{"formula": "SnGe9", "sg": "I-4m2, #119", "xc": "DFT (PBEsol)", "V/N [A^3/atom]": 23.9}
{"formula": "GaS", "sg": "R-3m, #166", "case": "+2.4% strain along [11-20], no Poisson relaxation", "xc": "rev-vdW-DF2", "theoretical electronic band gap [eV]": 1.12, "lab value": "GaS (3-layer polytype, R-3m): band gap = 2.55 eV (film, room-temperature photoluminescence)"}
{"formula": "CsMg2Hg2As3", "sg": "Pmmm, #47", "xc": "PET-MAD-S 1.6 (machine-learned potential)", "formation energy per atom [eV per atom]": -0.47}
{"formula": "Ga3Al4As4Sb3", "sg": "R3m, #160", "xc": "MACE-MPA-0 (machine-learned potential)", "bulk modulus B_0 [GPa]": 59}
{"formula": "PdAuIn4", "sg": "P4/mmm, #123", "xc": "MS-PBEl", "formation energy per atom [eV per atom]": -0.38}
{"formula": "β-SnS", "case": "(010) biaxial strain, ε = -1%", "xc": "optB88-vdW", "remark": "doubtful: the gap is so narrow that the bands may be inverted", "hole eff. mass (directional harmonic avg.) [m₀]": 0.140, "lab value": "unstrained SnS (orthorhombic, Pnma): hole mass = 0.95 m_e (density-of-states)"}
{"formula": "Rb2Ag2ZrSe4", "sg": "C222, #21", "case": "at a pressure of 1 GPa", "xc": "PET-OMAD-S (machine-learned potential)", "V/N [A^3/atom]": 27.8}
{"formula": "Fe3Co2Ni7", "sg": "C2, #5", "case": "(001) biaxial strain, ε = -1%", "xc": "DFT (PBEsol)", "V/N [A^3/atom]": 10.4}
{"formula": "AlPt2Cu5", "sg": "C2/m, #12", "xc": "DFT (r2SCAN)", "density of states within about 0.2 eV of the Fermi energy [states/eV per atom]": 0.303}
{"formula": "RuCo6", "sg": "C2/m, #12", "case": "(100) biaxial strain, ε = +0.5%", "xc": "DFT (PBEsol)", "V/N [A^3/atom]": 10.9}
{"formula": "Zr3NiO", "sg": "Cmcm, #63", "case": "under biaxial strain of -3% in the (001) plane, other dimensions fixed", "xc": "DFT (r2SCAN)", "density of states within about 0.2 eV of the Fermi energy [states/eV per atom]": 0.609, "strain energy [meV atom⁻¹]": 38.06, "⟨σ_∥⟩ (tension positive) [GPa]": -13.38}
{"formula": "Hf2Ni2AlAs", "sg": "I-42d, #122", "case": "[001] axis strained uniaxially by +2%", "xc": "hybrid DFT (HSE06)", "V/N [A^3/atom]": 16.8}
{"formula": "Ge2N2O", "sg": "Imm2", "xc": "DFT (LDA)", "average electron effective mass [m₀]": 0.36}
{"formula": "C5FeO5", "sg": "C2/c, #15", "case": "at a pressure of 1 GPa", "xc": "DD-PBE0", "theoretical lowest direct bandgap [eV]": 6.649}
{"formula": "Hf2FeAl", "sg": "P4/mmm", "case": "spins 120° spiral", "xc": "DFT (PBEsol)", "theoretical electronic band gap [eV]": 0.00}
{"formula": "Al2GeS", "sg": "I-42d, #122", "case": "at a pressure of 4 GPa", "xc": "optB88-vdW", "hole eff. mass (directional harmonic avg.) [m₀]": 0.548}